- In3Zr (Pm-3m, cubic): PET-MAD-S 1.6 (machine-learned potential) G_Hill 12.48 GPa, E_VRH 35.25 GPa, elastic stiffness c11 71.39 GPa, elastic stiffness c12 64.95 GPa, elastic stiffness c44 28.02 GPa, Voigt-Reuss-Hill Poisson ratio ν_VRH 0.412
- KNbCl6 (F-43m): PET-MAD-S 1.6 (machine-learned potential) (remark: doubtful: it includes the strain energy of another functional's geometry) ΔE (vs. P21 phase) 6.69 meV atom⁻¹
- GaS (R-3m, rhombohedral): PET-MAD-S 1.6+D3(BJ) (machine-learned potential) lowest optical phonon frequency at Γ (imaginary shown as negative) 75.85 cm⁻¹
- Ba2ZrSnO6 (P4/mmm): r2SCAN cell volume per atom 14.5 Å^3/atom
- MnS (Fm-3m): BLYP (remark: not the ground state) calculated VBM–CBM gap 0.00 eV
- In3AgAu (C2, monoclinic): MACE-MPA-0 (machine-learned potential) lowest optical phonon frequency at Γ (imaginary shown as negative) 33.36 cm⁻¹
- ScTaO4 (I-4m2): GW (G0W0@PBE) calculated minimum direct band gap 4.496 eV
- Sn3SiGe4 (Amm2, orthorhombic), uniaxial [001] strain of +0.8%: GFN1-xTB (tight binding) total energy per atom referenced to zero strain 0.233 meV atom⁻¹, stress along the uniaxial loading direction (positive for tension) 0.333 GPa
- AgLiCl2 (P4/mmm, tetragonal): PBE (remark: doubtful) harmonic mean of the directional hole effective masses 0.666 m_0
- Sn2NiAu (P-6m2, hexagonal), (0001)-plane biaxial strain: -3.6%, cell clamped out of plane: AM05 density of states within about 0.2 eV of the Fermi energy 0.337 states/eV per atom, total energy per atom referenced to zero strain 43.06 meV atom⁻¹, mean in-plane normal stress in the tension-positive convention -10.93 GPa
- CrMoC2Se2 (P2/m, monoclinic): PBEsol average of the 12 shortest interatomic distances from the Se site 2.859 Å
- Sn2Pb2Cu (Ccc2, orthorhombic): LAK (remark: doubtful: it includes the strain energy of another functional's geometry) E_f 0.23 eV per atom
- CoC2N2S2, 2D slab: LDA cell length a 3.442 Å, b-axis lattice constant 10.11 Å, avg. NN distance rNN 1.397 Å, thickness between the outermost atoms 2.836 Å, smallest first-neighbour distance of nitrogen 1.174 Å, longest N–X distance (X = first-shell neighbor) 1.174 Å
- Ti2CN (Pmmn, orthorhombic), uniaxial [010] strain of -0.8%: PET-OMat-S (machine-learned potential) total energy per atom referenced to zero strain 0.919 meV atom⁻¹, stress along the uniaxial loading direction (positive for tension) -3.817 GPa
- Bi2As2SeTe2S3, 2D slab, at the lattice parameters of Bi2Sb2SeTe2S3: PBE0@PBE (remark: doubtful) valence band maximum below the vacuum level 6.42 eV
- HgZn5Se2Te4 (P3m1): PBEsol (remark: doubtful: the gap is so narrow that the bands may be inverted) harmonic mean of the directional hole effective masses 0.129 m_0
- Mg3ZnO4 (C2/m), C2/m order with 42% unlike pairs: MACE-MPA-0 (machine-learned potential) cell volume per atom 9.8 Å^3/atom
- VCa2N3 (C2/c, monoclinic), biaxial ε∥ = +0.75%, (001) plane: PBEsol lowest optical phonon frequency at Γ (imaginary shown as negative) 78.55 cm⁻¹, mean clamped-ion dielectric constant 7.047, long-wavelength index of refraction (isotropic average) 2.655
- Fe5Co2MnNi2 (P4/mmm): PBEsol density of states within about 0.2 eV of the Fermi energy 1.233 states/eV per atom, DOS spin polarization near EF -43.31 %, maximum atom-resolved spin moment 2.682 μ_B
- GaSb: PBE bulk modulus K 46 GPa; vs observed: bulk modulus 56 GPa (polycrystal, 298 K)
- SrHfO3 (Pnma), +2.4% biaxial strain in the (001) plane: PBEsol cell length a 5.918 Å, b-axis lattice constant 8.322 Å, unit-cell edge length c 5.630 Å, volumetric mass density 7.524 g/cc, avg. NN distance rNN 2.178 Å, smallest first-neighbour distance of oxygen 2.082 Å; vs observed: SrHfO3 (perovskite, Pnma): a = 4.069 Å (pseudocubic cell, on the paper's own axes); unstrained SrHfO3 (orthorhombic perovskite, Pnma): density 7.6 g/cm³
- L21 InAu2Y: PBE cell volume per atom 21.5 Å^3/atom; vs observed: volume 20.47 Å³/atom (diffraction)
- SnSb2Te4, 2D slab, ε_biax = +0.75% in plane: revPBE+D3 harmonic mean of the directional hole effective masses 0.515 m_0
- Ni2CoRuSi8 (R3m, rhombohedral): PBE (remark: doubtful: it includes the strain energy of another functional's geometry) E_f -0.34 eV per atom